Computed values

[AM05] GaIn4As2Sb3 (space group Cm), Al atom occupying an In lattice site (site 3 of 4), substituted fraction x = 1/12 (remark: doubtful: it includes the strain energy of another functional's geometry): energy of substitution = -0.1 eV
[LDA (VWN)] intermetallic TaNbTc2 (space group Fm-3m): average Fermi velocity = 5.118 10⁵ m/s
[PBEsol] zirconium nitride (ZrN), thin film exposing the (10-10) face, about 8 Å thick, with carbon in place of the outermost nitrogen: DOS within ~0.2 eV of EF = 0.398 states/eV per atom
[PBEsol] indium gallium aluminum oxide (InGa2AlO6) (space group R3), neutral In antisite on the Al site, pure-element reservoirs, 40-atom supercell: defect formation enthalpy ΔHf = 4.2 eV
[PBE+D3] Zn4S3Se (space group Amm2) (remark: doubtful: it includes the strain energy of another functional's geometry): formation energy = -0.8 eV atom⁻¹
[HSE06@PBE] MgGeO3 ilmenite, Zn atom occupying a Mg lattice site, substituted fraction x = 1/8: computed widest DOS gap near the Fermi level EF = 5.133 eV, computed gap between the highest occupied and lowest unoccupied levels = 5.133 eV; vs observed: undoped MgGeO3 (Pbca): optical gap = 5.68 eV (polycrystal, 295 K, diffuse reflectance)
[PET-OMat-S (machine-learned potential)] tantalum vanadium telluride (TaVTe8) (space group P422): formation energy = -0.2 eV atom⁻¹
[r²SCAN+rVV10+SOC] InGaPSb (space group P3m1), under +2% of biaxial strain in the (0001) plane (on the ordered crystal's own axes): DOS within ~0.4 eV of EF = 0.127 states/eV per atom
[PBE] zirconium titanium oxide (ZrTiO4) (space group P21212), (010) surface plane, slab thickness = 5.1 Å: average nearest-neighbor distance = 1.875 Å, z_max − z_min of the slab's atomic positions = 4.162 Å, smallest interatomic separation = 1.809 Å
[vdW-DF] Ta2WCN2 (space group Amm2), (010) surface, 7.3 Å film: work function Φ = 4.1 eV
[LDA] Sc3Ta3Al2N2 (space group Amm2) (remark: doubtful: it includes the strain energy of another functional's geometry): formation energy = -1.0 eV atom⁻¹
[PBE] intermetallic NaIn (space group Pm-3m), (110) surface plane, slab thickness = 13.4 Å: average nearest-neighbor distance = 3.267 Å, z_max − z_min of the slab's atomic positions = 12.00 Å, smallest interatomic separation = 3.191 Å
[TPSS] Sc2AlN3 (space group Cmc21), (100) surface, 16.0 Å film: VBM depth below vacuum = 2.6 eV
[PBE+D3(BJ)] VSn2S6 (space group C2/m), sheet, 2 layers: magnetic moment per atom = 0.1 Bohr magnetons per atom
[PBEsol+D3(BJ)] 3R-GaSe, atomically thin sheet, 1L nanosheet: computed Eg = 2.0 eV; vs observed: GaSe (R3m): band gap = 3.5 eV (film, doped, 1 layer, 77 K, Scanning tunnelling spectroscopy)
[PBEsol] AlMoB MAB phase, neutral Al vacancy, calculated in a cell of 30 atoms: DOS within ~0.4 eV of EF = 0.249 states/eV per atom
[PBEsol] TiP-type HfAs, (11-20) surface plane, slab thickness = 7.5 Å: DOS within ~0.2 eV of EF = 0.536 states/eV per atom
[LDA] ScCu2AlO4 (space group P2/m): computed widest DOS gap near the Fermi level EF = 2.018 eV, computed gap between the highest occupied and lowest unoccupied levels = 2.018 eV
[r2SCAN] indium aluminum oxide (InAlO3) (space group C2/m): computed smallest direct gap = 3.100 eV
[PBE] hafnium titanium oxide (HfTiO4) (space group P21/m), (010) surface plane, slab thickness = 5.5 Å: average nearest-neighbor distance = 1.869 Å, z_max − z_min of the slab's atomic positions = 4.819 Å, smallest interatomic separation = 1.792 Å
[LDA] rutile VO2 (space group P42/mnm), (001) surface, 5.6 Å film: DOS within ~0.2 eV of EF = 0.540 states/eV per atom, degree of spin polarisation around EF = 78.10 %, largest local magnetic moment (spin contribution) = 1.058 μ_B
[r2SCAN] HfTiCo2Sb2 (space group R3m), (11-20) surface, 8.4 Å film: VBM depth below vacuum = 4.3 eV
[PBEsol] tantalum niobium carbide (TaNbC2) (space group C2/m): lattice parameter a = 13.69 Å, unit-cell edge length b = 3.149 Å, lattice parameter c = 6.287 Å, mass per unit volume = 11.25 g/cc, average nearest-neighbor distance = 2.212 Å, angle β between the conventional lattice vectors a and c = 103.3 deg
[PET-MAD-S 1.6 (machine-learned potential)] Ga2In3P3As2 (space group Cm) (remark: without LO-TO splitting): ω_max(Γ) = 347 1/cm